spinel ZnSc2S4
functional: HSE06+D3
calculated least direct gap: 1.50 eV
density: 3.37 g/cm³
energy above competing phases: -4 meV/atom
experiment: band gap = 2.1 eV (spinel)

CaMnO3 in Pnma
functional: r2SCAN+U+rVV10
calculated least direct gap: 1.32 eV
experiment: optical gap = 1.55 eV (at room temperature, from the onset of optical conductivity)

triclinic PmMg12Cd2SnBi9 in P-1, NM calculation
functional: r²SCAN
remark: 4f levels left out
calculated least direct gap: 0.07 eV

rhombohedral double perovskite Sr2CrOsO6
functional: r2SCAN+U
calculated least direct gap: 1.77 eV

monoclinic Y2(PO4)F3 in P2_1/m
functional: HSE
calculated least direct gap: 7.66 eV

rhombohedral Na3VO3S in R3c
functional: HSE
calculated least direct gap: 4.37 eV

monoclinic La2MoO6 in P2_1/c
functional: r²SCAN
calculated least direct gap: 2.46 eV
experiment: La2MoO6 (I-42m): band gap = 3.65 eV (powder, absorption edge from reflection spectrum)

Y3BiSe2S4 in P21/m
functional: HSE
calculated least direct gap: 2.53 eV

orthorhombic Rb2Te2 in Immm
functional: HSE
calculated least direct gap: 1.52 eV

CuPt-ordered InGaP2 in R3m
functional: r2SCANh
calculated least direct gap: 1.60 eV
density: 4.48 g/cm³
energy above competing phases: 43 meV/atom
experiment: band gap = 1.8 eV (CuPt-ordered, 298 K, spontaneously ordered sample, approximate value)

monoclinic LaScHfO5 in C2/c
functional: GGA-PBE
calculated least direct gap: 3.94 eV

hexagonal RbSnF3 in P6_3mc
functional: HSE
calculated least direct gap: 5.64 eV
density: 2.98 g/cm³
energy above competing phases: 51 meV/atom

Ba2Cu2ZnSe4 in Fddd
functional: HSE
calculated least direct gap: 1.59 eV

orthorhombic Cs2Ag2ZrTe4 in C222
functional: HSE
calculated least direct gap: 2.41 eV
density: 5.25 g/cm³
energy above competing phases: -54 meV/atom

monoclinic ThS2I2 in C2/m
functional: HSE
calculated least direct gap: 3.08 eV

tetragonal PbLa2Se4 in I-42d
functional: HSE06+D3
calculated least direct gap: 2.55 eV
density: 7.40 g/cm³
energy above competing phases: -7 meV/atom
experiment: PbLa2Se4 (I-43d): band gap = 1.26 eV (p-type)

SbTeI in C2/m
functional: r2SCANh
calculated least direct gap: 1.80 eV
density: 5.53 g/cm³
energy above competing phases: -30 meV/atom
experiment: SbTeI (Pnma): density = 5.96 g/cm³ (298 K, X-ray)

orthorhombic K2AuBi in Cmcm
functional: HSE
calculated least direct gap: 1.58 eV

Ca4U2O9 in C2/c
functional: r²SCAN
calculated least direct gap: 1.80 eV

triclinic Cs2NaSb7 in P1
functional: HSEsol
calculated least direct gap: 1.35 eV
density: 4.53 g/cm³

2H-LiNbSe2
functional: HSE
calculated least direct gap: 1.73 eV

Ac3BN4 in R-3c
functional: r2SCANh
calculated least direct gap: 1.94 eV
calculated band gap with spin-orbit coupling: 1.90 eV
density: 9.21 g/cm³
energy above competing phases: 59 meV/atom

orthorhombic SrLu2Al2O7 in Cmcm
functional: r2SCANh
calculated least direct gap: 6.40 eV
density: 7.70 g/cm³

VO in Cmcm
functional: HSE
calculated least direct gap: 3.37 eV

trigonal LaHfSbO6 in P312
functional: r²SCAN
calculated least direct gap: 4.15 eV

monoclinic K2AgF4 in P2_1/c
functional: HSE
calculated least direct gap: 3.48 eV

trigonal RbAu3Se2 in P-3m1
functional: HSE
calculated least direct gap: 2.94 eV
density: 7.19 g/cm³
energy above competing phases: -65 meV/atom

orthorhombic MnAlF5 in Cmcm
functional: r2SCAN+U
calculated least direct gap: 4.90 eV

calcite CaCO3 in R-3c
functional: HSE
calculated least direct gap: 7.24 eV

tetragonal KCaInSb2 in I-4m2
functional: HSEsol
calculated least direct gap: 0.75 eV
density: 4.26 g/cm³

FeAuSe2 in Pna21
functional: r²SCAN
calculated least direct gap: 0.67 eV

orthorhombic La2PdO2S2 in Immm
functional: HSE
calculated least direct gap: 2.38 eV
density: 5.90 g/cm³
energy above competing phases: 54 meV/atom